First-principles data

CuHgPS₄ [Pna2₁] / r²SCAN / calculated VBM–CBM gap: 1.33 eV
orthorhombic magnesium tin nitride / HSE / calculated VBM–CBM gap: 2.30 eV [experiment: MgSnN2 (alloy, Fm-3m): band gap 2.3 eV]